DFT results

- ordered Sn$_{0.2}$Si$_{0.8}$C (I$\bar{4}$m2), +5.4% shear strain between [100] and [001]: GGA-PBE electron band mass 0.30 m_e
- MgZn$_{2}$O$_{3}$ (Imm2), at 5 GPa: GGA-PBE electron band mass 0.24 m_e
- tetragonal strontium titanate (I4/mcm), -3.6% biaxial strain in the (001) plane: mBJ electron band mass 0.92 m_e; vs observed: unstrained SrTiO3 (I4/mcm): electron mass 1.5 m_e (single crystal, quantum oscillations)
- VCoSi (F$\bar{4}$3m), -3% biaxial strain in the (001) plane: r²SCAN electron band mass 0.26 m_e
- Ga$_{6}$Al$_{2}$P$_{7}$As (P3m1), +2.25% biaxial strain in the (0001) plane, other dimensions held: GGA-PBEsol electron band mass 0.17 m_e
- ScTaO4 (Pc), at 12 GPa: GGA-PBEsol electron band mass 1.56 m_e
- 10H-zinc sulfide, -0.5% uniaxial strain along [11-20]: r²SCAN electron band mass 0.20 m_e; vs observed: unstrained ZnS (phase not stated): electron mass 0.28 m_e (300 K)
- ordered In$_{0.5}$Ga$_{0.5}$S, isolated sheet, on the lattice of InGaSe2: LDA electron band mass 0.20 m_e